{"formula": "Er3ScS6", "sg": "#11", "xc": "HSE06", "remark": "4f levels left out", "computed band-gap energy [eV]": 1.77}
{"formula": "Sc3SiC", "sg": "#221", "xc": "r2SCAN", "computed band-gap energy [eV]": 0.00}
{"formula": "Ca3Cu4Zn4", "sg": "Immm", "xc": "r2SCAN", "computed band-gap energy [eV]": 0.00}
{"formula": "AgCd2AlTe4", "sg": "I-4", "xc": "r2SCAN+rVV10", "computed band-gap energy [eV]": 1.29}
{"formula": "Ba2ThSe4", "sg": "#55", "xc": "HSE06", "computed band-gap energy [eV]": 2.83}
{"formula": "LaTa3O9", "sg": "#62", "xc": "HSE06", "computed band-gap energy [eV]": 4.35, "observed": "LaTa3O9 (perovskite): band gap 3.87 eV"}
{"formula": "alpha-PbO", "xc": "G0W0 with spin-orbit coupling", "computed band-gap energy [eV]": 2.18, "observed": "band gap 1.9 eV (tetragonal, indirect)"}
{"formula": "Li3LuO3", "sg": "#148", "xc": "HSE06", "computed band-gap energy [eV]": 6.30}
{"formula": "Bi3Mo2AsO12", "sg": "P1", "xc": "HSE06", "computed band-gap energy [eV]": 3.24}
{"formula": "Sc4Ru3Ga", "sg": "#166", "xc": "r2SCAN+rVV10", "computed band-gap energy [eV]": 0.00}
{"formula": "TiSn2O4", "sg": "P42/mbc", "xc": "r2SCAN+rVV10", "computed band-gap energy [eV]": 1.18, "observed": "band gap 1.5 eV (powder, surface photovoltage spectroscopy)"}
{"formula": "cubic perovskite RbMgF3", "xc": "HSE06", "computed band-gap energy [eV]": 9.43}